{"compound": "HfZr₂PtAu₂Al₃", "space_group": "Amm2", "system": "nickel replacing gold (Ni_Au), substituted fraction x = 1/8", "method": "r2SCAN+rVV10", "substitution energy [eV]": 0.30}
{"compound": "Ba₃CaFe₂O₉", "space_group": "P3̄m1", "system": "indium replacing iron (In_Fe), substituted fraction x = 1/4", "method": "SCAN+rVV10", "remark": "doubtful: it includes the strain energy of another functional's geometry", "substitution energy [eV]": 2.13}
{"compound": "SnSiGe₂", "space_group": "Pmc2₁", "method": "PET-MAD-S 1.6 (machine-learned potential)", "average volume per atom [Å³ per atom]": 24.8}
{"compound": "rock-salt SrPo", "system": "(001) surface, 10.1 Å thin film", "method": "LDA", "electron affinity (EA) [eV]": 3.22}
{"compound": "Zr₂AgAl", "space_group": "P4/mmm", "method": "PBEsol", "DOS within ~0.4 eV of EF [states/eV per atom]": 0.754}
{"compound": "WMoCrC₃", "space_group": "P3m1", "system": "(112̄0) surface, 7.1 Å thin film", "method": "r2SCAN", "DOS within ~0.2 eV of EF [states/eV per atom]": 0.453}
{"compound": "HfZr₃Mn₄Rh₄Ge₄", "space_group": "P4̄3m", "method": "r2SCAN", "orientationally averaged effective hole mass (harmonic average) [m_e]": 0.286, "mixing energy relative to ZrMnRhGe and HfMnRhGe in the F4̄3m structure [meV/atom]": -0.248}
{"compound": "Mg₄SnS₃Te₂", "space_group": "Cm", "method": "MN15-L", "median energy of optical excitations [eV]": 4.710}
{"compound": "HfTi₂VSe₈", "space_group": "P2/m", "system": "freestanding sheet, number of layers: 1", "method": "r2SCAN+D3(BJ)", "magnetization M [μB/atom]": 0.10}
{"compound": "PrAlGe", "space_group": "I4₁md", "method": "MACE-MPA-0 (machine-learned potential)", "average volume per atom [Å³ per atom]": 22.8, "measured": "volume 22.07 Å³/atom (diffraction)"}
{"compound": "α-Sn", "system": "substitutional iron (Fe_Sn), 3.12% Fe substitution", "method": "HSE06", "remark": "doubtful", "spin polarization near the Fermi level [%]": 34.59, "net magnetic moment of the simulation cell (spin only) [μB]": 4.846}
{"compound": "Ge₃Si₃C₄", "space_group": "C2", "system": "gallium replacing silicon (Ga_Si) (site 3 of 3), substituted fraction x = 1/15", "method": "PBEsol", "DOS within ~0.4 eV of EF [states/eV per atom]": 0.144}
{"compound": "GeS₂", "space_group": "Fdd2", "system": "(010) surface, 20.7 Å thin film", "method": "PBEsol", "electron affinity (EA) [eV]": 4.49}
{"compound": "NbAu₂Ag", "space_group": "Cm", "system": "neutral gold self-interstitial (Auᵢ), pure-element reservoirs, 36-atom supercell", "method": "r2SCAN+SOC", "remark": "doubtful: it includes the strain energy of another functional's geometry", "defect formation energy [eV]": 3.51}
{"compound": "WAl₄", "space_group": "Cm", "system": "indium replacing aluminum (In_Al) (site 2 of 7), substituted fraction x = 1/24", "method": "HSE06", "DOS within ~0.4 eV of EF [states/eV per atom]": 0.252}
{"compound": "majindeite (Mg₂Mo₃O₈)", "system": "lutetium replacing magnesium (Lu_Mg) (4-fold site), substituted fraction x = 1/4", "method": "r2SCAN+D3(BJ)", "remark": "doubtful: this method may have relaxed the cell to another structure than the given one", "calculated maximum gap around the Fermi energy [eV]": 0.769, "calculated energy of the lowest unoccupied state relative to the highest occupied state [eV]": 0.000}